At the SevenNet-l3i5 (machine-learned potential) level, ordered Ta$_{1.75}$Nb$_{0.25}$Mo (#139) shows a B$_0$ of 201 GPa.
According to r2SCAN+rVV10, Co$_4$IrTa (#216) has a computed E$_{gap}$ of 0.00 eV.
At the PET-MAD-S 1.6 (machine-learned potential) level, LuY$_2$La$_3$Se$_3$S$_3$ (#8) shows a B$_0$ of 81 GPa.
At the DFT (PBEsol) level, MoHfSi$_2$C$_4$ (#156) (+2% biaxial strain in (0001), no Poisson relaxation) (remark: without LO-TO splitting) shows a highest phonon wavenumber at q = 0 (without LO–TO splitting) of 849 cm-1.
According to DFT (PBEsol), ordered AlP$_{0.25}$As$_{0.75}$ (#156) has a static k value of 11.3.
According to HSE06 hybrid DFT, Sc$_2$YS$_3$ (#164) has a minimum optical phonon frequency ω$_{min}$ at the Γ point (imaginary modes negative) of 132.5 cm-1.
At the PET-OMAD-S+D3(BJ) (machine-learned potential) level, Ga$_3$TeSe$_2$ (#8) shows a B$_0$ of 34 GPa.
At the DFT (PBEsol) level, Pt2AgCu5 (P4/mmm) shows an atomic volume of 13.0 Å^3/atom.
At the MACE-MPA-0 (machine-learned potential) level, Sn$_2$TiMg$_5$ (#21) (remark: without LO-TO splitting) shows a highest phonon wavenumber at q = 0 (without LO–TO splitting) of 237 cm-1.
According to WC, orthorhombic YTiB₄ (Pmmm, No. 47) (SL with (m, n) = (1, 1)) has an electronic density of states near the Fermi level (within about 0.4 eV) of 0.241 states/eV per atom.
According to DFT-LDA, Ga$_2$InNaS$_4$ (#87) has a harmonic average of the effective mass of holes over crystal directions of 1.343 m0 and a highest phonon frequency at q = 0 for the cell used in the calculation of 380.1 cm-1.
According to DFT (PBEsol), Tl$_2$RbCO$_3$F (#11) has a relative permittivity ε$_r$ (electronic contribution, averaged over directions) of 3.758 and a long-wavelength index of refraction (isotropic average) of 1.938.
At the DFT (PBEsol) level, famatinite-type In$_{0.75}$Ga$_{0.25}$As shows an elastic stiffness c44 of 39.17 GPa, a Poisson's ratio (Hill) of 0.283, a Vickers hardness H$_V$ from an empirical formula of 4.483 GPa, a polycrystalline longitudinal elastic wave velocity v$_l$ of 4.211 km/s, a transverse wave speed c$_T$ in a polycrystalline solid of 2.315 km/s and a θ$_D$ from the mean sound velocity of 256.9 K.
At the r2SCAN meta-GGA level, Re3Si (Pm-3n) (remark: without LO-TO splitting) shows a highest phonon wavenumber at q = 0 (without LO–TO splitting) of 305 cm-1.
Measurements on AuRbS (Cmcm) find a volume of 29.63 Å³/atom (diffraction). According to PET-OMAD-S (machine-learned potential), AuRbS (#63) has an atomic volume of 29.4 Å^3/atom.
At the OFR2 level, Cu$_2$WTa (#6) shows an E$_f$ of 0.18 eV atom⁻¹.